DFT results

PBE run on Cu3Au-type Au3Li (remark: doubtful) finished: average DOS within approximately ±0.2 eV of the Fermi level = 0.306 states/eV per atom, average Fermi velocity = 7.384 10⁵ m/s
rev-vdW-DF2 run on GeSi3C3Sn [P3m1], at 6 GPa finished: average DOS within approximately ±0.2 eV of the Fermi level = 0.231 states/eV per atom
PBEsol run on Ti4CN2 [I4/mmm] finished: average DOS within approximately ±0.2 eV of the Fermi level = 0.592 states/eV per atom
rSCAN run on B2 FeCo [Pm-3m, cubic], external pressure of 12 GPa finished: average DOS within approximately ±0.2 eV of the Fermi level = 0.422 states/eV per atom, average Fermi velocity = 5.151 10⁵ m/s, spin polarisation near the Fermi level = -37.23 %, largest atomic spin magnetic moment = 2.970 Bohr magnetons; vs observed: FeCo (Pm-3m) at ambient pressure: ordered moment 2.9 μB (for Fe, ordered alloy, neutron diffraction and magnetometer)
PBEsol run on Sn2NiPdCu4 [Pmm2, orthorhombic], -3% biaxial strain parallel to (001), zero out-of-plane strain finished: average DOS within approximately ±0.2 eV of the Fermi level = 0.360 states/eV per atom, strain energy Es = 30.03 meV atom⁻¹, mean in-plane stress σ∥ (positive = tensile) = -12.29 GPa
r2SCAN run on InLaN2 [P4/mmm, tetragonal] finished: average DOS within approximately ±0.2 eV of the Fermi level = 0.273 states/eV per atom, average Fermi velocity = 2.778 10⁵ m/s
rVV10 run on ScVBr6 [P-31m], +2% uniaxial strain along [1-100] finished: average DOS within approximately ±0.2 eV of the Fermi level = 0.733 states/eV per atom, spin polarisation near the Fermi level = 100 %, largest atomic spin magnetic moment = 1.821 Bohr magnetons, strain energy Es = 0.755 meV atom⁻¹, σ (uniaxial, tension positive) = 0.409 GPa
LDA run on NiCo2Rh [P3m1, trigonal] finished: average DOS within approximately ±0.2 eV of the Fermi level = 1.256 states/eV per atom, average Fermi velocity = 2.662 10⁵ m/s, spin polarisation near the Fermi level = -32.69 %, largest atomic spin magnetic moment = 1.733 Bohr magnetons
PBEsol run on TiHf2N3 [Immm, orthorhombic] finished: average DOS within approximately ±0.2 eV of the Fermi level = 0.376 states/eV per atom
PBE run on InZnNiSb [P3m1, trigonal], +1% (0001) biaxial strain finished: average DOS within approximately ±0.2 eV of the Fermi level = 0.398 states/eV per atom, average Fermi velocity = 7.631 10⁵ m/s, strain energy Es = 1.786 meV atom⁻¹, mean in-plane stress σ∥ (positive = tensile) = 1.435 GPa
PBEsol+D3(BJ) run on cadmium monoxide [P4/nmm, tetragonal] (remark: doubtful) finished: average DOS within approximately ±0.2 eV of the Fermi level = 0.102 states/eV per atom
LDA run on Hf2ZrC2N [P3m1] finished: average DOS within approximately ±0.2 eV of the Fermi level = 0.172 states/eV per atom
LDA run on Cd2Li [P6/mmm, hexagonal] finished: average DOS within approximately ±0.2 eV of the Fermi level = 0.291 states/eV per atom, average Fermi velocity = 10.34 10⁵ m/s
PBE+D3 run on In2BSb3 [Imm2, orthorhombic] finished: average DOS within approximately ±0.2 eV of the Fermi level = 0.079 states/eV per atom
LDA run on LiMgGa2Ge2 [P3m1], +2.25% shear strain between [0001] and [1-100] finished: average DOS within approximately ±0.2 eV of the Fermi level = 0.293 states/eV per atom
r2SCAN run on HfSiTe [P4/nmm], +3% uniaxial strain along [110] (remark: doubtful) finished: average DOS within approximately ±0.2 eV of the Fermi level = 0.101 states/eV per atom
optB88-vdW run on Al4MoTi [Amm2, orthorhombic], -1% (010) biaxial strain finished: average DOS within approximately ±0.2 eV of the Fermi level = 0.654 states/eV per atom
PBEsol run on α-cobalt metal finished: average DOS within approximately ±0.2 eV of the Fermi level = 0.852 states/eV per atom, spin polarisation near the Fermi level = -62.03 %, largest atomic spin magnetic moment = 1.552 Bohr magnetons; vs observed: ordered moment 1.71 μB (powder, for Co)
RPBE run on delta-titanium(III) nitride finished: average DOS within approximately ±0.2 eV of the Fermi level = 0.439 states/eV per atom, average Fermi velocity = 6.830 10⁵ m/s
PBEsol run on ZrVMn [Imma], on the lattice of ZrNbMn (remark: doubtful) finished: average DOS within approximately ±0.2 eV of the Fermi level = 0.875 states/eV per atom, spin polarisation near the Fermi level = 18.86 %, largest atomic spin magnetic moment = 1.662 Bohr magnetons
r2SCAN run on MoZrN2 [R-3m, rhombohedral], external pressure of 5 GPa finished: average DOS within approximately ±0.2 eV of the Fermi level = 0.488 states/eV per atom, average Fermi velocity = 5.015 10⁵ m/s
LDA run on CsCl-type LiPd finished: average DOS within approximately ±0.2 eV of the Fermi level = 0.350 states/eV per atom, average Fermi velocity = 7.564 10⁵ m/s
PBEsol run on RhNi [R-3m] finished: average DOS within approximately ±0.2 eV of the Fermi level = 1.667 states/eV per atom, average Fermi velocity = 3.239 10⁵ m/s, spin polarisation near the Fermi level = -24.05 %, largest atomic spin magnetic moment = 0.769 Bohr magnetons
PBEsol run on PtTiZr2Si4 [Pm, monoclinic], +2% biaxial strain parallel to (100), zero out-of-plane strain finished: average DOS within approximately ±0.2 eV of the Fermi level = 0.466 states/eV per atom
PBE run on Sn2Cu3Co3 [Pmm2, orthorhombic], -2.4% uniaxial strain parallel to [100] finished: average DOS within approximately ±0.2 eV of the Fermi level = 0.821 states/eV per atom, spin polarisation near the Fermi level = -38.00 %, largest atomic spin magnetic moment = 0.999 Bohr magnetons
r2SCAN run on PtCo2Si6 [P-3m1] finished: average DOS within approximately ±0.2 eV of the Fermi level = 0.244 states/eV per atom
PBE run on ReInBa2O6 [Fm-3m, cubic] finished: average DOS within approximately ±0.2 eV of the Fermi level = 0.415 states/eV per atom, spin polarisation near the Fermi level = 99.99 %
PBE run on Sn3C2Ge [I-4m2, tetragonal] finished: average DOS within approximately ±0.2 eV of the Fermi level = 0.125 states/eV per atom, shear modulus (VRH average) = 44.66 GPa, Young's modulus E in the Hill approximation = 113.6 GPa, C11 = 139.3 GPa, C12 = 53.75 GPa, C13 = 59.87 GPa
LDA run on GeSi2C2 [R3m, rhombohedral] finished: average DOS within approximately ±0.2 eV of the Fermi level = 0.130 states/eV per atom
LDA run on Zr4HfC2N3 [R3m, rhombohedral], external pressure of 8 GPa finished: average DOS within approximately ±0.2 eV of the Fermi level = 0.237 states/eV per atom
PBE run on cobalt tetraphosphide [Immm, orthorhombic] finished: average DOS within approximately ±0.2 eV of the Fermi level = 0.482 states/eV per atom
PBEsol run on NbHfO4 [I-4m2, tetragonal] finished: average DOS within approximately ±0.2 eV of the Fermi level = 0.742 states/eV per atom